{"formula": "tetragonal NdPr2Si2(100) slab", "sg": "P4/mbm", "xc": "DFT (r2SCAN)", "E_surf [J m-2]": 1.05}
{"formula": "orthorhombic CuGePS", "sg": "Pmn2_1", "xc": "DFT (r2SCAN)", "K_0 [GPa]": 86}
{"formula": "monoclinic RhNiSb6(110) slab", "sg": "C2/m", "case": "no spin", "xc": "DFT (PBEsol)", "E_surf [J m-2]": 0.83}
{"formula": "rhombohedral Pt2CsSe3", "sg": "R-3m", "xc": "hybrid DFT (HSE06)", "calculated energy gap [eV]": 1.76}
{"formula": "hexagonal GaSr3N3", "sg": "P6_3/m", "xc": "DFT (r2SCAN)", "magnetic moment per atom [μB/atom]": 0.00}
{"formula": "Yb3Al5O12 garnet", "xc": "DFT (r2SCAN)", "atomic volume [Å^3/atom]": 10.6, "measured": "volume = 10.58 Å³/atom (293 K, diffraction)"}
{"formula": "tetragonal Zn2Mg4Ca", "sg": "P4_2/mnm", "xc": "r2SCAN+rVV10", "magnetic moment per atom [μB/atom]": 0.00}
{"formula": "rhombohedral In8BF48As7", "sg": "R-3", "xc": "hybrid DFT (HSE06)", "calculated energy gap [eV]": 0.00}
{"formula": "hexagonal Laves phase zirconium dialuminide", "xc": "DFT (r2SCAN)", "modulus of rigidity [GPa]": 99, "Young's modulus E [GPa]": 234}
{"formula": "CaPdHg5", "sg": "P4/mmm", "case": "(112) surface", "xc": "DFT (r2SCAN)", "adsorption energy of the undissociated H2S molecule with the r²SCAN meta-GGA [eV]": -0.51}
{"formula": "monoclinic Al2Ca3P4", "sg": "C2/c", "xc": "the study of doping limits (r2SCAN, against HSE06's band edges)", "n-type Fermi-level pinning position below the conduction band edge [eV]": -0.19, "p-type doping limit relative to the valence band maximum [eV]": -0.22, "minimum of the electron and hole doping limits [eV]": -0.22}
{"formula": "Ni5SbSe2", "sg": "I4/mmm", "xc": "r2SCAN+rVV10", "sliding energy barrier [meV/Å^2]": 9.04, "interlayer sliding barrier (at the harder gap if there are two) [meV/Å^2]": 9.04}